First-principles data

Calculations on vacancy-ordered double perovskite PtRb2I6 with DFT-r2SCAN (remark: without LO-TO splitting) yield a highest Γ-point phonon frequency of 178 1/cm.
With SevenNet-0 (machine-learned potential), we obtain for monoclinic Cs2Ge2Cl3Br3 [Cm, #8] (remark: without LO-TO splitting) a highest Γ-point phonon frequency of 261 1/cm.
With WC, we obtain for layered alpha-AlLiO2 (+1% (0001) biaxial strain, out-of-plane dimension fixed) (remark: without LO-TO splitting) a highest Γ-point phonon frequency of 712 1/cm.
With DFT-r2SCAN, we obtain for trigonal MgGeNSb [P3m1, #156] (remark: without LO-TO splitting) a highest Γ-point phonon frequency of 668 1/cm.
With DFT-r2SCAN, we obtain for rhombohedral Al3In2P2As3 [R3m, #160] (2 GPa) (remark: without LO-TO splitting) a highest Γ-point phonon frequency of 446 1/cm.
Calculations on orthorhombic GaIn3P4 [Cmmm, #65] with MACE-MPA-0 (machine-learned potential) (remark: without LO-TO splitting) yield a highest Γ-point phonon frequency of 266 1/cm.
With PET-MAD-S 1.6 (machine-learned potential), we obtain for a sheet of MoSeTe (+1.5% biaxial strain in its plane) (remark: without LO-TO splitting) a highest Γ-point phonon frequency of 310 1/cm.
With PET-OMat-S (machine-learned potential), we obtain for monoclinic Cd5Se4Te [C2/m, #12] (remark: without LO-TO splitting) a highest Γ-point phonon frequency of 147 1/cm.
Calculations on cubic WTi [Pm-3m, #221] (+1.2% [111] uniaxial strain) with SevenNet-0 (machine-learned potential) (remark: without LO-TO splitting) yield a highest Γ-point phonon frequency of 164 1/cm.
Calculations on GeSi3 [P2/m] (+1.6% biaxial strain in the (001) plane) with Tersoff (force field) (remark: without LO-TO splitting) yield a highest Γ-point phonon frequency of 516 1/cm. In experiments on Si0.75Ge0.25 (diamond-type random alloy, Fd-3m), the highest zone-centre phonon is 502 cm⁻¹ (film, 300 K, Raman scattering).
Calculations on 2H-ZnSe with RPBE+U (remark: without LO-TO splitting) yield a highest Γ-point phonon frequency of 191 1/cm. Measurements on ZnSe (zinc blende, F-43m) find a highest zone-centre phonon of 205 cm⁻¹ (powder, 300 K, Raman scattering).
With PET-MAD-S 1.6+D3(BJ) (machine-learned potential), we obtain for a two-dimensional crystal of GeAsSe (remark: without LO-TO splitting) a highest Γ-point phonon frequency of 314 1/cm.
Calculations on rhombohedral SnCdSe2 [R-3m, #166] with PET-OMat-S (machine-learned potential) (remark: without LO-TO splitting) yield a highest Γ-point phonon frequency of 133 1/cm.
Calculations on hexagonal Ba2CsPCl2 [P-6m2, #187] with SevenNet-l3i5 (machine-learned potential) (remark: without LO-TO splitting) yield a highest Γ-point phonon frequency of 213 1/cm.
Calculations on rhombohedral Rh2O3 [R-3c, #167] with r2SCAN+D3(BJ) (remark: without LO-TO splitting) yield a highest Γ-point phonon frequency of 635 1/cm.
Calculations on γ-CuBr [F-43m] (+2% biaxial strain in the (111) plane) with GFN1-xTB (tight binding) (remark: without LO-TO splitting) yield a highest Γ-point phonon frequency of 162 1/cm. When unstrained CuBr (F-43m) is measured, the highest zone-centre phonon is 138 cm⁻¹ (single crystal, 80 K, Raman).